Task: estimate the G0W0 from r²SCAN result for trigonal GaGeAsO6 [P312].
Answer: theoretical G₀W₀ quasiparticle band gap 4.50 eV

Task: estimate the G0W0 with spin-orbit coupling result for ZnBe3Se4 [Pmn21].
Answer: theoretical band gap Eg 4.4 eV

Q: What does r²SCAN give for rhombohedral HfZrN2Cl2 [R3m]?
A: The cell volume per atom is 18 A^3/atom.

Q: What does r²SCAN+rVV10 give for the (105) surface of La2Sn [I4/mmm]?
A: The surface energy is 1.0 J m-2.

Task: estimate the r²SCAN result for Ca3Ti2O7 [Cmc21].
Answer: theoretical band gap Eg 2.9 eV
Measurements on Ca3Ti2O7 (Cmc21) find a band gap of 3.94 eV (single crystal, 300 K, optical absorption).

Task: estimate the r²SCAN result for La3ThNi4 [P3m1].
Answer: E_form -0.2 eV atom⁻¹

Q: What does r²SCAN give for rhombohedral Be2Al3As3Te2 [R3m]?
A: The cell volume per atom is 23 A^3/atom.

Task: estimate the HSE06+D3 result for CuSnI3 [R-3].
Answer: theoretical band gap Eg 2.6 eV

Task: estimate the r²SCAN+rVV10 result for the (001) surface of Li2CdSnSe4 [I-42m] (remark: may be polar).
Answer: surface energy 1.0 J m-2

Q: What does r²SCAN+U give for LaFe4Au3O12 [Im-3]?
A: The crystal density is 8.55 g/cm³ and the energy relative to competing phases is -31 meV/atom.

Q: What does r²SCAN give for trigonal Ti2B16ON16(BO3)2 [P-3]?
A: The crystal density is 2.22 g/cm³ and the atomization energy per atom is 6.81 eV atom⁻¹.

Task: estimate the r²SCAN+rVV10 result for monoclinic RuSbS [P2_1].
Answer: crystal density 7.68 g/cm³, energy relative to competing phases 41 meV/atom and atomization energy per atom 4.70 eV atom⁻¹
Experimentally, RuSbS (arsenopyrite type, P21/c) has a density of 7.76 g/cm³ (298 K, X-ray density).

Task: estimate the RPBE result for the (111) surface plane of tetragonal Ni8Pt8B [I4/mmm] (slab: large).
Answer: DFT-RPBE H2O adsorption energy -0.45 eV, DFT-RPBE NH3 adsorption energy -1.24 eV and E_ads(H2O) − E_ads(NH3) (RPBE) 0.79 eV

Q: What does HSE give for monoclinic AgVMoTeO8 [P2/c]?
A: The theoretical band gap Eg is 3.1 eV.

Q: What does r²SCAN give for the (0001) surface plane of rhombohedral Rh12Pt2As7 [R-3]?
A: The surface energy is 1.5 J m-2.

Q: What does r²SCAN give for the (111) surface of BaCaH4 [P21/m]?
A: The surface energy is 0.4 J m-2.

Q: What does r²SCAN+rVV10 give for LiBaP [P63/mmc]?
A: The crystal density is 3.82 g/cm³, the energy relative to competing phases is -41 meV/atom and the atomization energy per atom is 3.58 eV atom⁻¹.

Task: estimate the r²SCAN+rVV10 result for rhombohedral CsSn7Se8S6 [R-3].
Answer: crystal density 4.12 g/cm³, energy relative to competing phases 25 meV/atom, atomization energy per atom 3.50 eV atom⁻¹ and density of states at the Fermi level 0.24 per eV per atom

Q: What does HSE06 with spin-orbit coupling where it matters, at 300 K give for tetragonal Cu2Ga2Si3P4S4 [P-4] (carriers: holes)?
A: The valence-band DOS effective mass md* from HSE06 is 1.52 m0.

Task: estimate the r²SCAN+rVV10 result for monoclinic LiBaGaN2 [P2_1/c].
Answer: cell volume per atom 15 A^3/atom

Task: estimate the r²SCAN result for trigonal BaMg2Bi2 [P-3m1].
Answer: B0 35 GPa

Task: estimate the r²SCAN+rVV10 result for monoclinic ThRe2N6 [C2/m] (spin-unpolarized).
Answer: crystal density 9.28 g/cm³ and atomization energy per atom 6.08 eV atom⁻¹

Task: estimate the r²SCAN result for the (102) surface plane of monoclinic Ca2LaMoO5N [P2_1].
Answer: surface energy 1.0 J m-2

Q: What does r²SCAN give for monoclinic Ba2SrCa2Si2N6 [C2/c]?
A: The magnetization M is 0.0 μ_B/atom.

Q: What does HSEsol give for triclinic Zn16Ge15BiSb31Te [P1]?
A: The theoretical band gap Eg is 0.6 eV.

Task: estimate the HSE result for tetragonal BaAu2O4 [I4_1/a].
Answer: E_form -1.0 eV atom⁻¹

Q: What does HSE give for ZnSiO3 [Cmme]?
A: The crystal density is 3.35 g/cm³ and the energy relative to competing phases is 32 meV/atom.
In experiments on ZnSiO3 (amorphous), the density is 3.86 g/cm³ (glass).

Task: estimate the r²SCAN result for rhombohedral CaEu2Ag2 [R-3].
Answer: E_form -0.3 eV atom⁻¹

Q: What does the study of doping limits (r²SCAN, against HSE06's band edges) give for CsGaS2-mC16 [C2/c]?
A: The lowest Fermi level attainable by p-type doping, referenced to the VBM is 0.12 eV.

Task: estimate the r²SCAN+rVV10 result for CsGe4Nb16Te16 [P4/m].
Answer: cell volume per atom 29 A^3/atom

Q: What does r²SCAN+rVV10 give for tetragonal AuGa2AlAs2Te2 [P-4m2]?
A: The crystal density is 6.13 g/cm³, the atomization energy per atom is 3.43 eV atom⁻¹ and the density of states at the Fermi level is 0.003 per eV per atom.

Q: What does r²SCAN give for the (211) surface plane of cubic Cs2SiI6 [Fm-3m]?
A: The surface energy is 0.1 J m-2.